Calculated properties

Formula; Symmetry; Case; Functional; Remark; Computed Eg (direct) [eV]; experimental value
InTe; P63/mmc; -; GW (G0W0 from PBE); doubtful: the step to a band edge, which was taken from another method's bands, may not hold here; 0.844; InTe (P63/mmc): band gap 1.8 eV (film, 2 layers, scanning tunnelling spectroscopy)
LiTaO3; Cmcm; -; SCAN; -; 4.235; LiTaO3 (R3c): smallest direct gap 4.9 eV (298 K)
ZB gallium arsenide; -; -; GW (G0W0 from PBE); -; 0.968; band gap 1.42 eV (zincblende, 300 K, spectroscopic ellipsometry)
ordered GeS0.25Se0.75; Pm; -0.5% biaxial strain parallel to (001); GW (G0W0 from PBE); -; 1.223; -
ordered MgS0.75Te0.25; P3m1; -; WC; -; 1.186; -
BaPbSn2O6; P4/mmm; -; HSE06@PBE; -; 3.073; -
W2MoS5Se; -; nanosheet, uniaxial strain εxx = -1%, x ∥ shortest lattice vector; HSE06@PBE; -; 2.346; -
Sr3CaPtO6; R-3c; -; HSE06@PBE; -; 3.992; -
ordered CdSe0.4Te0.6; R3m; [1-100]–[11-20] shear strain: +2.25%; PBEsol+D3; -; 0.240; -
tin tetrachloride; P2/c; -; DFT (PBEsol); -; 2.249; -
ordered Sn0.5Ge1.5SiN4; Pm; -; r2SCAN+rVV10; -; 2.703; -
ordered In0.25Ga0.75N; P63mc; [1-100]–[0001] shear strain: +3.38%; PBE0@PBE; -; 2.882; In0.25Ga0.75N (alloy, P63mc): band gap 2.55 eV (film, 105 nm, 295 K, optical transmission)
InGaAlAs3; Imm2; on the lattice of InGaAlP3; HSE06@PBE; -; 1.916; -
ordered CdS0.5Se0.5; Cm; -; PBE0@PBE; -; 2.393; -
HfSnSi2O8; I-4m2; -0.5% axial strain in the [001] direction; HSE06@PBE; -; 4.795; -
YScInN3; Imm2; -; LDA (VWN); -; 1.429; -
hafnium oxide; -; nanosheet; GLLB-SC; -; 7.204; -
3C-SiC; F-43m; +2.4% uniaxial strain along [001], other dimensions held; PBE0; -; 6.489; unstrained SiC (3C, F-43m): smallest direct gap 5.8 eV (X5v-X1c critical point transition, assigned with band calculation, reflectivity)
AlInO3; R3c; -; DFT (PBE); -; 2.509; -
ordered Al0.5In0.5N; R-3m; -; GW (G0W0 from PBEsol); -; 3.262; Al0.5In0.5N (alloy, wurtzite, P63mc): optical gap 2.56 eV (film, sputtered on sapphire, degenerate n-type 10^20-10^21 cm-3, Burstein-Moss shifted)
PbCdF4; P4/mmm; +3% uniaxial deformation along [110], cell otherwise fixed; PW91; -; 3.461; -
SnSi3CGe3; Cm; -; DFT (PBE); -; 0.263; -
Pb2SnS2Se; Cm; -; DFT (PBE); -; 0.429; -
SnSiO4; Cmmm; -; PBEsol+U; -; 1.597; -
GaAl2PAs2; P3m1; -; HSE06@PBE; -; 2.213; -
HfSnO4; P-3m1; -1% biaxial strain parallel to (0001); DFT-LDA; -; 2.340; -
ordered Ge0.7Si0.3; R3m; +1.5% biaxial strain parallel to (0001); DFT (PBEsol); doubtful: the gap is so narrow that the bands may be crossed or inverted; 0.079; -
ordered Sc0.5In0.5N; C2/m; -; DFT (PBE); -; 1.502; -
Pb4Sn2P2O13; Imm2; -; DFT (PBEsol); -; 1.366; -
ZrRuN2; R-3m; -; DFT (PBE); -; 0.704; -
AgPbLaTeO6; F-43m; -; DFT (PBEsol); doubtful: the gap is so narrow that the bands may be crossed or inverted; 0.109; -
Zn6S3SeTe2; P3m1; +1.6% biaxial strain parallel to (0001); HSE06@PBE; -; 1.297; -